DFT results

rock salt TaC was studied in r2SCAN+D3, where its ΔHf equals -0.71 eV per atom. Experiment gives it a formation enthalpy of -143.6 kJ/mol (298 K).

Tl6SI4 in P4/mnc was studied in r2SCAN+D3, where its calculated lowest direct bandgap equals 1.86 eV. Measurements on it find a band gap of 2.04 eV.

Within optB88-vdW, ferberite (WFeO4) is found to have a ΔHf of -2.03 eV per atom. In experiments on WFeO4 (P2/c), the formation enthalpy is -1155 kJ/mol (298 K).

Bi2Ge3O9 in P63/m was studied in vdW-DF-cx, where its atomic volume equals 14.9 Å3/atom. Measurements on it find a volume of 14.86 Å³/atom (diffraction).

Within HSE06 hybrid DFT, GdRh2 in Fd-3m is found to have a ΔHf of -0.80 eV per atom. As measured, it has a formation enthalpy of -196 kJ/mol (give or take 0.017, by direct synthesis calorimetry).

PbFCl-type BiOBr was studied in revTPSS (remark: it relaxed far from the starting structure), where its unit-cell edge length a equals 3.922 angstrom and its lattice constant c equals 9.955 angstrom. Measurements on it find a = 3.915, c = 8.076 Å (tetragonal).

Ca4Al6WO16 in I-43m was studied in revTPSS, where its bulk elastic modulus equals 84 GPa. As measured, Ca4Al6WO16 (sodalite type) has a bulk modulus of 59 GPa.

cubic Laves phase Ir2Sc was studied in revPBE, where its unit-cell edge length a equals 7.432 angstrom. Measurements on it find a = 7.346 Å (C15 Cu2Mg type).